DFT results

GdAg14Cd6InSn6Te14Se14 (P1) was studied in r2SCAN+rVV10, where its volume equals 30.5 Å³/atom.
Within r2SCAN meta-GGA, strontium zinc telluride (SrZn3Te4) (I-42m, #121) is found to have a bulk modulus of 39 GPa.
Within r2SCAN+rVV10, LiRuGaSn intermetallic (F-43m, #216) is found to have a calculated band gap of 0.00 eV.
Ge4TeSe3 (Pmn21) was studied in r2SCAN+rVV10, where its formation energy equals -0.13 eV/atom.
brownmillerite Ca2FeGaO5 was studied in HSE06 hybrid DFT, where its volume equals 12.3 Å³/atom. In the lab, it shows a volume of 12.31 Å³/atom (diffraction).
Within r2SCAN+rVV10, CrAs (P63/mmc) is found to have a bulk modulus of 107 GPa.
Within r2SCAN meta-GGA, iridium silicide (Ir5Si3) (P6_3/mmc, #194) is found to have a density of 15.23 g/cm³, an energy above competing phases of 92 meV/atom, a cohesive energy of 6.75 eV/atom and a states at Fermi level of 0.42 per eV per atom.
Within r2SCAN+rVV10, ordered In0.5Ga0.5As (Pmn2_1, #31) is found to have a density of 5.51 g/cm³, an energy above competing phases of 31 meV/atom and a cohesive energy of 3.32 eV/atom.
K7AgBiTa7O24 (R3m) was studied in r2SCANh, where its net magnetic moment equals 0.00 μB/atom.
Within r2SCAN+rVV10, Li2V7Si4S16 (P1, #1) (remark: the magnetic order is undecided) is found to have a net magnetic moment of 0.10 μB/atom.
Within r2SCAN meta-GGA, a (010) slab of Zr3SiC (Cmcm, #63) is found to have a work function of 4.51 eV.
Within r2SCAN meta-GGA, barium magnesium boride (BaMg30B42) (P-62m, #189) is found to have a net magnetic moment of 0.00 μB/atom.
Within r2SCAN meta-GGA, AuSb2 (Pa-3) is found to have a net magnetic moment of 0.00 μB/atom.
HfTeS (Pnma) was studied in HSE06 hybrid DFT, where its calculated band gap equals 0.39 eV.
Ru2Ir3B3 (P3m1) was studied in r2SCAN meta-GGA, where its density equals 14.87 g/cm³, its energy above competing phases equals 76 meV/atom, its cohesive energy equals 6.73 eV/atom and its states at Fermi level equals 0.74 per eV per atom.
potassium scandium titanium oxide (KSc2TiO4) (R-3m, #166) (no spin) was studied in r2SCAN meta-GGA, where its volume equals 11.9 Å³/atom.
Within HSE06 hybrid DFT, Ca2P2Se6 (R-3, #148) is found to have a volume of 30.2 Å³/atom. Experiment gives Ca2P2Se6 (P21/c) a volume of 24.90 Å³/atom (diffraction).
silver cadmium oxide (Ag2CdO4) (I4_1/amd, #141) was studied in r2SCAN meta-GGA, where its formation energy equals -0.35 eV/atom.
Within r2SCAN meta-GGA, zirconium ruthenium antimonide (Zr5RuSb3) (P6_3/mcm, #193) is found to have a shear modulus of 40 GPa and a Young's modulus of 109 GPa.
strontium scandium oxide (Sr2Sc2O5) (C2/m, #12) was studied in r2SCAN+U ΔSCF, scaled to measurement, where its estimated energy of Ce³⁺'s lowest 4f-5d absorption equals 2.93 eV.
Within r2SCAN+rVV10, TlGa3(BO3)4 (R-3c, #167) is found to have a calculated band gap of 3.34 eV.
Within r2SCAN meta-GGA, Y2Mg2Ru intermetallic (I4/mmm, #139) is found to have a formation energy of -0.25 eV/atom.
Within r2SCAN meta-GGA, Ac6AsS5 (P6_3/mmc, #194) is found to have a density of 7.55 g/cm³, an energy above competing phases of 39 meV/atom, a cohesive energy of 5.42 eV/atom and a states at Fermi level of 0.44 per eV per atom.
Sn2(CN2)3 (R-3c, #167) was studied in r2SCAN meta-GGA, where its formation energy equals 0.28 eV/atom.